Calculations on cubic Laves phase LaPt2 with PBEsol + SOC yield a ħω_p of 2.7 eV, an RMS Fermi speed of 0.39 ×10⁶ m/s, a D(E_F) including both spins of 0.36 per eV per atom, a dimensionless electron–phonon coupling (EPC) strength λ of 0.23, a λ_tr of 0.23 and a phonon energy at which the cumulative transport electron-phonon coupling reaches half its total of 10 meV.
With r²SCAN, we obtain for 1T-PdTe2 an ω_p (E ∥ a) of 5.5 eV and a plasma energy along the c axis of 5.0 eV. Experiment gives it a plasma energy of 4.5 eV (roughly, in the basal plane, at a low temperature, from the optical conductivity's spectral weight, on a single crystal) and a plasma energy of 4.5 eV (in the basal plane, 10 K, infrared reflectivity).
Calculations on La3SnTe2 [Immm] with PBEsol + SOC yield a ħω_p of 3.1 eV, an RMS Fermi speed of 0.55 ×10⁶ m/s, an electron–phonon coupling-weighted log-average phonon energy ħω_log of 12 meV, an Allen–Dynes root-mean-square phonon frequency ω_2 of 13 meV, a λ⟨ω²⟩ of 37 meV² and a λ-weighted median phonon energy of 14 meV.
With r²SCAN, we obtain for ScNiAl2 [Cmcm, No. 63] a ħω_p of 4.1 eV, an RMS Fermi speed of 0.50 ×10⁶ m/s, an electron–phonon coupling-weighted log-average phonon energy ħω_log of 23 meV, an Allen–Dynes root-mean-square phonon frequency ω_2 of 27 meV, a λ⟨ω²⟩ of 180 meV² and a λ-weighted median phonon energy of 24 meV.
Calculations on HfTiN2 [P4/mmm, No. 123] with PBEsol + SOC yield a ħω_p of 7.9 eV, an RMS Fermi speed of 0.80 ×10⁶ m/s, an electron–phonon coupling-weighted log-average phonon energy ħω_log of 26 meV, an Allen–Dynes root-mean-square phonon frequency ω_2 of 35 meV, a λ⟨ω²⟩ of 1100 meV² and a λ-weighted median phonon energy of 22 meV.
Calculations on CaAg8Zn4 [I4/mmm] with r²SCAN yield an ω_p (E ∥ a) of 6.6 eV and a plasma energy along the c axis of 6.9 eV.
Calculations on Ti2Ge3Si [Pmma, No. 51] with r²SCAN yield a ħω_p of 3.0 eV, an RMS Fermi speed of 0.46 ×10⁶ m/s, an electron–phonon coupling-weighted log-average phonon energy ħω_log of 25 meV, an Allen–Dynes root-mean-square phonon frequency ω_2 of 29 meV, a λ⟨ω²⟩ of 160 meV² and a λ-weighted median phonon energy of 30 meV.
Calculations on Lu3SnC [Pm-3m, No. 221] with r²SCAN yield a ħω_p of 3.4 eV, an RMS Fermi speed of 0.48 ×10⁶ m/s, an electron–phonon coupling-weighted log-average phonon energy ħω_log of 14 meV, an Allen–Dynes root-mean-square phonon frequency ω_2 of 24 meV, a λ⟨ω²⟩ of 160 meV² and a λ-weighted median phonon energy of 13 meV.
Calculations on A15 Zr3Au [Pm-3n] with r²SCAN yield a ħω_p of 3.7 eV, an RMS Fermi speed of 0.34 ×10⁶ m/s, an electron–phonon coupling-weighted log-average phonon energy ħω_log of 14 meV, an Allen–Dynes root-mean-square phonon frequency ω_2 of 16 meV, a λ⟨ω²⟩ of 170 meV² and a λ-weighted median phonon energy of 15 meV.
With r²SCAN, we obtain for YZn3Si [I4mm, No. 107] a ħω_p of 4.2 eV, an RMS Fermi speed of 0.80 ×10⁶ m/s, an electron–phonon coupling-weighted log-average phonon energy ħω_log of 16 meV, an Allen–Dynes root-mean-square phonon frequency ω_2 of 21 meV, a λ⟨ω²⟩ of 86 meV² and a λ-weighted median phonon energy of 15 meV.
Calculations on SmCoC2 [Amm2] with r²SCAN yield a ħω_p of 2.1 eV, an RMS Fermi speed of 0.26 ×10⁶ m/s, a D(E_F) including both spins of 0.32 per eV per atom, a dimensionless electron–phonon coupling (EPC) strength λ of 0.25, a λ_tr of 0.27 and a phonon energy at which the cumulative transport electron-phonon coupling reaches half its total of 28 meV.
With r²SCAN, we obtain for Ho2Pd2Pb [P4/mbm] a ħω_p of 4.4 eV, an RMS Fermi speed of 0.59 ×10⁶ m/s, a D(E_F) including both spins of 0.48 per eV per atom, a dimensionless electron–phonon coupling (EPC) strength λ of 0.40, a λ_tr of 0.45 and a phonon energy at which the cumulative transport electron-phonon coupling reaches half its total of 8.9 meV.